- Cu12ZnGe3 [P4/mmm]: DFT (r2SCAN) V/N 12 A^3/atom
- tetragonal SrLaGe4 [I-4m2]: DFT (r2SCAN) V/N 25 A^3/atom
- orthorhombic La2YSb3 [Immm]: r2SCAN+rVV10 V/N 33 A^3/atom
- Hg3In2Se6 [R3]: r2SCAN+rVV10 V/N 29 A^3/atom
- hexagonal DyCuGe [P6_3mc]: DFT (r2SCAN) V/N 19 A^3/atom
- La2MgIr3As4 [P-4m2]: DFT (r2SCAN) V/N 19 A^3/atom
- monoclinic ordered NbW2.5Mo2.5 [C2/m]: DFT (r2SCAN) V/N 16 A^3/atom
- cubic Fr2TaBr6 [Fm-3m]: r2SCAN+rVV10 V/N 35 A^3/atom
- cubic CaYCuAg [F-43m]: DFT (r2SCAN) V/N 23 A^3/atom
- CuMn(SeO4)2 [C2/m]: r2SCAN+U V/N 12 A^3/atom
- Sc2ZrNiCu2In3 [Amm2]: DFT (r2SCAN) V/N 18 A^3/atom
- V4CuAuC2 [P-6m2]: DFT (r2SCAN) V/N 12 A^3/atom
- orthorhombic C22H26O6S [Amm2]: r2SCAN+rVV10 V/N 10 A^3/atom
- rhombohedral copper cobaltite [R3m]: r2SCAN+U V/N 10 A^3/atom
- La2Ir3ZnGa4 [P-4m2]: DFT (r2SCAN) V/N 19 A^3/atom
- cubic Tl2CeNpO6 [Fm-3m]: r2SCAN+U V/N 16 A^3/atom
- olivine-type Mn2SiS4 [Pnma]: DFT (r2SCAN) V/N 20 A^3/atom; vs measured: volume 20.00 Å³/atom (diffraction)
- rhombohedral Sc8CS4 [R-3m]: DFT (r2SCAN) V/N 19 A^3/atom
- InZrTe2 [R3m]: r2SCAN+rVV10 V/N 29 A^3/atom
- Rb3NaPd2As2 [Pm]: r2SCAN+rVV10 V/N 29 A^3/atom
- tetragonal Ni2VSe4 [P-42m]: r2SCAN+rVV10 V/N 22 A^3/atom
- monoclinic Na2ScInSi4O12 [C2]: DFT (r2SCAN) V/N 12 A^3/atom
- C6H6BrCuNO4 [P21/c]: r2SCAN+rVV10 V/N 11 A^3/atom; vs measured: volume 11.38 Å³/atom (173 K, diffraction)
- orthorhombic Pd8CuGe2 [Immm]: DFT (r2SCAN) V/N 15 A^3/atom